At the r2SCAN level, tetragonal Ba<sub>2</sub>MgTe<sub>2</sub>Cl<sub>2</sub> [No. 139] (remark: without LO-TO splitting) shows a top zone-centre optical mode of 233 cm-1. According to LDA, cubic double perovskite Sr<sub>2</sub>IrNiO<sub>6</sub> has a maximum site-projected spin moment of 1.663 Bohr magnetons. At the MEAM (force field) level, Mn3Fe2 [P4/mmm] shows a min. optical phonon freq. at Γ (imag. as negative) of 80.23 cm-1. At the vdW-DF-cx level, monoclinic K<sub>2</sub>ThSnS<sub>4</sub> [No. 10] (remark: doubtful: it includes the strain energy of another functional's geometry) shows a formation energy per atom of -1.51 eV atom⁻¹. According to r2SCAN, rhombohedral Ca3SiO5 [R3m] has a min. optical phonon freq. at Γ (imag. as negative) of 68.11 cm-1. At the HSE06+D3 level, monoclinic ScClIBr [No. 5] shows a calculated band-gap energy of 3.62 eV. According to r2SCAN, MgCdTe2 [R3m] (remark: without LO-TO splitting) has a top zone-centre optical mode of 250 cm-1. At the r2SCAN level, trigonal CaMg<sub>5</sub>As<sub>4</sub> [No. 164] shows a calculated E<sub>g</sub> (direct) of 1.913 eV. According to HSE06, tetragonal Mg<sub>4</sub>Zn<sub>3</sub>O<sub>7</sub> [No. 139] ((001)-plane biaxial strain: -1.5%) has a calculated E<sub>g</sub> (direct) of 4.590 eV. According to HSE06, tetragonal Mo<sub>2</sub>Ru [No. 139] has a volume per atom of 14.9 Å^3/atom. At the r2SCAN level, cubic ordered NbRhSb<sub>0.25</sub>As<sub>0.75</sub> [No. 215] (remark: doubtful: two programs disagree under PBEsol) shows a density of states within about 0.4 eV of the Fermi energy of 0.915 states/eV per atom. At the r2SCAN level, L12 CrPt<sub>3</sub> ((001)-plane biaxial strain: +1.5%) shows a volume per atom of 15.0 Å^3/atom. Measurements on unstrained CrPt3 (Pm-3m) find a volume of 14.52 Å³/atom (diffraction).